Computed values

B1 NaH, +2.4% uniaxial strain along [001] by PBE+D3(BJ) → softest optical mode frequency at q = 0 (negative if unstable) 472.3 cm-1, mean electronic dielectric constant ε∞ 3.138, static refractive index n(0) averaged over directions 1.772, Δn (ne − no) 0.015; vs measured: unstrained NaH (B1, Fm-3m): refractive index 1.47 (at 589 nm)
Eu5B4P6 (space group P4/mbm, #127) by PBE+U → formation enthalpy -0.3 eV per atom
Sn3SiO8 (space group P2/m) by rigid-ion Morse (force field) → V/N 11 Å3/atom
TaCuS3 (space group Pnma, #62) by PBEsol → calculated band-gap energy 0.3 eV; vs measured: optical gap 1.0 eV (roughly, at an unstated temperature, by diffuse reflectance, on a powder)
PtNi (space group R-3m, #166) by LDA → V/N 13 Å3/atom
LiPSe2 (space group Cc, #9) by PBE → polycrystalline shear wave velocity 1.913 km/s, ΘD (elastic) 224.8 K
CoNiNa2As2 (space group P-4m2, #115) by PBE → crystal density 4.786 g/cm^3, average distance from each atom to its closest neighbor 2.589 Å, a-axis lattice constant 3.965 Å, cell parameter along the c axis 6.919 Å, ⟨dNN⟩ (Ni site, 4-fold coordination) 2.383 Å
fluorite-type CoSi2 (space group Fm-3m, #225) by LDA (remark: without LO-TO splitting) → highest Γ-point phonon frequency 354 cm-1